Computed values

At the HSE03 level, Si substituting for Cd in wurtzite CdTe (P63mc) (1 in 18) shows a theoretical largest energy gap near the Fermi level of 0.849 eV and a theoretical HOMO-LUMO gap of 0.849 eV. Measurements on CdTe (P63mc) find a band gap of 1.47 eV (film, UV-Vis absorption).
According to HSE06, K2 O4 U1 (#65) has a theoretical largest energy gap near the Fermi level of 4.034 eV and a theoretical HOMO-LUMO gap of 4.034 eV.